Simulation summary

SevenNet-0 (machine-learned potential) run on TiC2O6 [C222] finished: lowest zone-centre optic mode frequency (negative when imaginary) = -157.2 1/cm
PET-OMat-S (machine-learned potential) run on CdHgSeTe [Pmm2], biaxial ε∥ = -3%, (001) plane finished: cell volume per atom = 33 A^3/atom
DFT-PBE run on ordered GaP0.6As0.4 [R3m] finished: a-axis lattice constant = 3.960 angstrom, lattice parameter c = 48.51 angstrom, mass density = 4.471 g/cm3, mean nearest-neighbor separation = 2.407 angstrom, minimum distance from P to its nearest neighbors = 2.383 angstrom, maximum first-shell bond length around phosphorus = 2.412 angstrom
DFT-PBE run on In3PSb2 [P3m1] (remark: doubtful) finished: average DOS within approximately ±0.2 eV of the Fermi level = 0.052 states/eV per atom
DFT-PBE run on Ga2AsBi [P-4m2], -0.75% biaxial strain in the (110) plane finished: strain perpendicular to the (110) plane = 0.636 %
MACE-MPA-0 (machine-learned potential) run on Mg3ZnSn2O8 [R-3m] (remark: without LO-TO splitting) finished: highest Γ-point phonon frequency = 662 1/cm
HSE06@PBE run on ordered Ga0.5Al0.5Sb [R3m] finished: calculated Eg^dir = 0.893 eV
DFT-PBE run on zinc-blende AlAs [F-43m], +1% biaxial strain in the (111) plane finished: cell volume per atom = 24 A^3/atom [measured: unstrained AlAs (F-43m): volume = 22.67 Å³/atom (diffraction)]
DFT-PBE run on Cu2Mn2AsSb [P21/m], uniaxial [100] strain of -3% finished: average DOS within approximately ±0.4 eV of the Fermi level = 0.576 states/eV per atom, spin polarization ratio near the Fermi energy = -34.07 %, highest spin magnetic moment among all atomic sites = 3.507 μB, E_strain = 4.449 meV per atom, uniaxial stress σ (positive in tension) = -3.077 GPa
PBEsol+U run on CdFeC2O6 [R-3] finished: net magnetization = 0.4 μ_B/atom
DFT-PBEsol run on YSc2Al2N5 [R3m], -2% biaxial strain in the (0001) plane finished: strain perpendicular to the (0001) plane = 0.807 %
DFT-PBEsol run on B2 CoAl [Pm-3m] finished: E_f = -0.6 eV atom⁻¹ [measured: formation enthalpy = -110 kJ/mol]
DFT-PBEsol run on BaSrScTaO6 [P42/mmc] finished: cell volume per atom = 13 A^3/atom
DFT-PBEsol run on Ti [P6/mmm] finished: mass density = 4.826 g/cm3, mean nearest-neighbor separation = 2.671 angstrom, a-axis lattice constant = 4.514 angstrom, lattice parameter c = 2.800 angstrom, smallest separation between any titanium atom and another atom = 2.606 angstrom [measured: a = 4.625, c = 2.813 Å (ω, hexagonal, 298 K); Ti (hex, P63/mmc): density = 4.51 g/cm³]
DFT-PBEsol run on ThCu2Ge2 [I4/mmm], with the lattice vectors of ThPt2Ge2 finished: average DOS within approximately ±0.2 eV of the Fermi level = 0.332 states/eV per atom
GFN1-xTB (tight binding) run on Si [Pm-3m], at 5 GPa finished: cell volume per atom = 17 A^3/atom [measured: Si (Fd-3m) at ambient pressure: volume = 20.02 Å³/atom (298 K, diffraction)]